* tetragonal Ti2NbZn (I4/mmm): r2SCAN+SOC calculated band gap 0.0 eV
* alpha-molybdenum diboride (P6/mmm): PBEsol+DMFT max. long-lived d moment (PM state) 0.157 Bohr magnetons, largest equal-time local magnetic moment of any d shell 1.745 Bohr magnetons, m*/m_band 1.139
* tetragonal SnCd3Te4 (I-42m): PET-OMAD-S (machine-learned potential) (remark: doubtful: the cell is unstable against strain in DFT) C11 41.72 GPa, C12 35.55 GPa, C13 34.56 GPa, C33 40.58 GPa, C44 -151.9 GPa
* tetragonal Y2AuCu (P4/mmm): HSE06 C13 54.89 GPa, C33 129.7 GPa, C44 37.96 GPa, Voigt-Reuss-Hill Poisson ratio ν_VRH 0.302, longitudinal sound velocity vl (polycrystalline) 3.953 km/s, polycrystalline transverse sound velocity 2.104 km/s
* BaIn2P2 (R-3m): r2SCAN conduction-band effective mass 0.08 m₀
* tetragonal Zr2MoRh (P4/mmm): HISS DOS near EF (about ±0.2 eV) 0.649 states/eV per atom, average Fermi velocity 4.145 10⁵ m/s
* rhombohedral ordered Ga0.5Al0.5N (R-3m): PET-OMAD-S (machine-learned potential) lattice thermal conductivity (κxx + κyy + κzz)/3 at 300 K 16.31 W/(m K), lattice thermal conductivity perpendicular to the c axis at 300 K 16.80 W/(m K), c-axis lattice thermal conductivity at 300 K 15.31 W/(m K), average lattice thermal conductivity of the isotopically pure crystal at 300 K 16.40 W/(m K)
* L12 PtPd3 (Pm-3m), ε_biax = -1% in the (001) plane: EAM (force field) (remark: without LO-TO splitting) top zone-centre optical mode 214 cm^-1
* tetragonal HfZrN2O (I4mm): LDA (remark: doubtful) conduction-band effective mass 0.30 m₀
* K2CsNbO4 (I-4): PBEsol (remark: doubtful) orientationally averaged effective hole mass (harmonic average) 3.710 m₀
* tetragonal Zr2N2O (I4/mmm): LDA bulk modulus B0 164 GPa
* monoclinic Ca4Cu3AuGa2 (Cm), ε_biax = -1% in the (001) plane: r2SCAN DOS near EF (about ±0.2 eV) 0.451 states/eV per atom, elastic strain energy 1.609 meV/atom, mean in-plane stress (negative in compression) -1.244 GPa
* Cu6In2N (Fm-3m): HSEsol (remark: doubtful) DOS near EF (about ±0.2 eV) 0.278 states/eV per atom
* L12 CoPt3: r2SCAN (remark: doubtful) magnetization M 0.7 μ_B/atom [expt.: saturation moment per atom = 0.61 μB]
* Ti2SiGeO8 (I-4m2), on the lattice of Sn2SiGeO8: r2SCAN average ε∞ 5.798, direction-averaged n(0) 2.408, birefringence Δn (ne − no) 0.016
* tetragonal TiAu4 (I4/mmm): r2SCAN (remark: doubtful: it relaxed to a cell whose proportions differ from the given one's by over 8%) V/N 19 Å^3/atom
* trigonal Pd2Ga3 (P-3m1): PBEsol frequency of the lowest Γ-point optical mode (negative values denote imaginary frequencies) 100.1 cm^-1
* tetragonal LaCu2GaGe (I4mm), at the lattice parameters of LaRh2GaGe: PBEsol ρab (phonon-limited, 300 K) 17.98 uOhm cm, ρph(300 K) along c 12.35 uOhm cm, electron-phonon mass enhancement parameter λ 0.339, electronic mean free path ℓ at 300 K 9.455 nm
* hexagonal ordered GaTe0.5S0.5 (P6_3mc): MACE-MPA-0+D3(BJ) (machine-learned potential) ΔEf -0.5 eV atom⁻¹
* monoclinic V2Se5 (P2_1/m): r2SCAN+D3(BJ) (remark: without LO-TO splitting) top zone-centre optical mode 357 cm^-1
* tetragonal VZrCN (P4/nmm): HISS+SOC calculated band gap 0.0 eV
* tetragonal TaNi6Sn (P4/mmm), ε_biax = -2% in the (110) plane: PBEsol DOS near EF (about ±0.2 eV) 0.555 states/eV per atom, elastic strain energy 12.24 meV/atom, mean in-plane stress (negative in compression) -8.193 GPa
* cubic CsRbZnSe (F-43m): r2SCAN ΔEf -0.6 eV atom⁻¹
* orthorhombic VPd (Pmma), +1.5% axial strain along [100] at fixed cross-section: MACE-MPA-0 (machine-learned potential) (remark: without LO-TO splitting) top zone-centre optical mode 182 cm^-1